Calculated properties

With vdW-DF2, we obtain for spinel Sn3N4 (Fd-3m) a volume per atom of 15 A^3/atom.

Calculations on zinc-blende BP (F-43m) with LAK yield a bulk elastic modulus of 167 GPa. In experiments on it, the bulk modulus is 179 GPa (cubic zinc-blende, single crystal, 300 K, single-crystal synchrotron XRD in diamond anvil cell).

With r2SCAN meta-GGA, we obtain for orthorhombic potassium iron oxide (KFeO$_{2}$) (Pbca, no. 61) a length of lattice vector a of 5.560 Å, a b lattice parameter of 11.167 Å and a length of lattice vector c of 15.913 Å. When KFeO2 (Pbca) is measured, a = 5.6, b = 11.26, c = 15.941 Å (320 K, neutron powder diffraction, on the paper's own axes).

With DFT (PBEsol), we obtain for matlockite-type SrClF an elastic stiffness c33 of 77.2 GPa, an elastic stiffness c44 of 28.0 GPa and an elastic stiffness c66 of 30.5 GPa. In experiments on it, the C33 is 76.8 GPa (ultrasonic and Brillouin scattering), the C44 is 28.7 GPa (ultrasonic and Brillouin scattering) and the C66 is 31.5 GPa (ultrasonic and Brillouin scattering).

With vdW-DF3-opt2, we obtain for CeOs4P12 (Im-3) a length of lattice vector a of 8.099 Å. In experiments on it, a = 8.075 Å (skutterudite).

Calculations on rhombohedral LiNbO$_{3}$ (R3c, no. 161) with r²SCAN+D4 yield an isotropic modulus of rigidity of 69.4 GPa, an effective isotropic Young modulus Y of 175 GPa, an aggregate Poisson's ratio of 0.257, an elastic stiffness c11 of 212 GPa, an elastic stiffness c12 of 64.3 GPa and an elastic stiffness c13 of 71.3 GPa. As measured, it has a shear modulus of 68 GPa, a Young's modulus of 170 GPa, a Poisson's ratio of 0.25, a C11 of 203 GPa (trigonal, 298 K), a C12 of 53 GPa (trigonal, single crystal, 298 K) and a C13 of 75 GPa (single crystal, constant field).

With vdW-DF2, we obtain for TiBe12 (I4/mmm) a volume per atom of 8 A^3/atom.

With optB88-vdW, we obtain for L12 FePd$_{3}$ a m$_{spin}$(Fe) of 3.30 μ_B and a m$_{spin}$(Pd) of 0.35 μ_B. As measured, FePd3 (Pm-3m) has an ordered moment of 3 μB (for Fe, neutron diffraction) and an ordered moment of 0.34 μB (Cu3Au type, for Pd).

With HSEsol, we obtain for orthorhombic Cd$_{2}$SnO$_{4}$ a volume per atom of 12 A^3/atom. Measurements on it find a volume of 12.51 Å³/atom (diffraction).

Calculations on Pd2ZrSn (Fm-3m) with r²SCAN+D4 yield a length of lattice vector a of 6.576 Å. Experiment gives it a = 6.561 Å (cubic MnCu2Al-type full Heusler, 300 K, powder XRD).

With revPBE+D3, we obtain for L21 Ni$_{2}$MnIn (remark: D3 may have made this false) a length of lattice vector a of 5.979 Å. Experimentally, it has a = 6.071 Å (X-ray diffraction).

With PBE0, we obtain for bixbyite In2O3 (Ia-3) a bulk elastic modulus of 173 GPa. As measured, it has a bulk modulus of 184 GPa (powder, synchrotron XRD in diamond anvil cell at room temperature).

Calculations on tetragonal Zr$_{2}$Ga intermetallic (I4/mcm, no. 140) with BLYP yield a formation enthalpy of -0.4 eV/atom. In the lab, it shows a formation enthalpy of -160.2 kJ/mol (powder, high-temperature direct synthesis calorimetry).

With PBE+D3, we obtain for monoclinic CsSbSe$_{2}$ (P2$_{1}$/c, no. 14) a length of lattice vector a of 7.614 Å, a b lattice parameter of 10.114 Å, a length of lattice vector c of 7.482 Å and a ∠(a, c) of 102.59 degrees.

With PBE+D3, we obtain for Sb2O5 (C2/c) a formation enthalpy of -1.3 eV/atom. In the lab, it shows a formation enthalpy of -230 kcal/mol (298 K).

With SCAN, we obtain for Cs2AgBiCl6 double perovskite (Fm-3m) an elastic stiffness c33 of 50.2 GPa, an elastic stiffness c44 of 9.5 GPa and an elastic stiffness c66 of 9.5 GPa. Experiment gives Cs2AgBiCl6 (Fm-3m) a C44 of 8.55 GPa (single crystal, 293 K, Brillouin light scattering).

With r²SCAN+D3, we obtain for antifluorite Be$_{2}$B a formation enthalpy of 0.1 eV/atom. Measurements on it find a formation enthalpy of -16.7 kcal/mol, or -0.241 eV/atom (298 K).

Calculations on cubic MnPd intermetallic (Pm$\bar{3}$m, no. 221) with r²SCAN0 yield a formation enthalpy of -0.7 eV/atom.

Calculations on perovskite YFeO$_{3}$ (at the r2SCAN+U geometry) with HSE06 hybrid DFT yield a calculated bandgap of 3.7 eV. Experimentally, it has a band gap of 2.6 eV (n-type).

Calculations on monoclinic potassium copper gallium selenide (K$_{2}$CuGa$_{3}$Se$_{6}$) (C2/c, no. 15) with PBE0 yield a calculated bandgap of 3.0 eV.

Calculations on vacancy-ordered double perovskite Cs$_{2}$TeBr$_{6}$ with rev-vdW-DF2 yield a formation enthalpy of -1.1 eV/atom.

With r²SCAN+rVV10, we obtain for tetragonal thallium silver telluride (TlAgTe$_{2}$) (I$\bar{4}$m2, no. 119) an E$_{coh}$ of 2.67 eV/atom.

With HSE06+D3, we obtain for half-Heusler LiZnN a length of lattice vector a of 4.791 Å. In experiments on it, a = 4.877 Å (C1_b, ordered).

With vdW-DF3-opt2, we obtain for claudetite (As$_{2}$O$_{3}$) a calculated bandgap of 3.8 eV. Experimentally, As2O3 (P21/c) has a band gap of 4.0 eV (monoclinic).